Computed values

## B1 zinc(II) oxide
MACE-MPA-0+D3(BJ) (machine-learned potential) results
Debye temperature Θ_D from the average sound velocity: 510.6 K
experimental value: ZnO (wurtzite, P63mc): Debye temperature 416 K (extrapolated to 0 K)

## HfVO₄ (hafnium vanadium oxide) (No. 65), uniaxial [100] strain of +1.6%
r2SCAN+rVV10 results
magnetic moment: 0.17 μB per atom

## cubic lead titanium oxide
PBE results
average volume per atom: 12.5 A^3/atom
experimental value: PbTiO3 (P4mm): volume 12.62 Å³/atom (298 K, diffraction)

## In3P2Sb (I-4m2), at 4.5 GPa
PBEsol results
lowest Γ-point phonon frequency excluding acoustic modes (imaginary reported as negative): 32.45 cm⁻¹

## 4H-zinc(II) sulfide (No. 186), ε_biax = -2.25% in the (0001) plane
PBE results
strain energy: 10.53 meV atom⁻¹
half-trace of the in-plane stress tensor (compression negative): -3.527 GPa

## A15 Ta₃Au, ε_biax = +0.75% in the (001) plane
EAM (force field) results
strain energy: 2.029 meV atom⁻¹
half-trace of the in-plane stress tensor (compression negative): 2.272 GPa

## Si₂GeO₆ (No. 21), ε_biax = +1% in the (010) plane
r²SCAN results
electron band mass: 0.53 m_e

## Li-Ru-Cd compound LiRuCd₂ (No. 225), lattice parameters set to LiRuIn₂ values
PET-OMat-S (machine-learned potential) results
v_L (polycrystal): 3.888 km s⁻¹
transverse sound velocity v_t of the polycrystalline aggregate: 1.936 km s⁻¹
Debye temperature Θ_D from the average sound velocity: 249.7 K

## Nb4C3Si (P63/mmc)
PBEsol results
average volume per atom: 12.3 A^3/atom

## B₂NP (No. 8), uniaxial [001] strain of -2.4%
PBE+D3(BJ) results
strain energy: 7.086 meV atom⁻¹
uniaxial stress (tension positive): -9.488 GPa

## Ni (I4/mmm)
LDA results
density of states N(E) averaged over approximately E_F ± 0.2 eV: 1.632 states/eV per atom
Fermi velocity averaged over the Fermi surface: 2.922 10⁵ m/s
largest single-site spin moment (m_max): 0.462 μB
experimental value: Ni (Fm-3m): ordered moment 0.6 μB (for Ni, reduced to saturation at 0 K)

## Sc₃Ga₂Al₃N₈ (scandium gallium aluminum nitride) (No. 156)
PBEsol results
remark: doubtful
hole eff. mass (directional harmonic avg.): 0.647 m_e

## Mg₂ZnO₃ (magnesium zinc oxide) (No. 164), uniaxial [0001] strain of -1%
LDA results
strain energy: 0.896 meV atom⁻¹
uniaxial stress (tension positive): -3.073 GPa

## Co₂NiSi₆ (cobalt nickel silicide) (No. 164), under 4 GPa
PBEsol results
average volume per atom: 12.3 A^3/atom

## LaH₂F (No. 191), uniaxial [11-20] strain of -0.8%
LDA results
calculated smallest valence-to-conduction band gap at the same k-point: 1.738 eV

## orthorhombic nickel monogermanide, uniaxial [100] strain of -1.5%
PBE results
average volume per atom: 13.6 A^3/atom
experimental value: unstrained NiGe (Pnma): volume 13.40 Å³/atom (diffraction)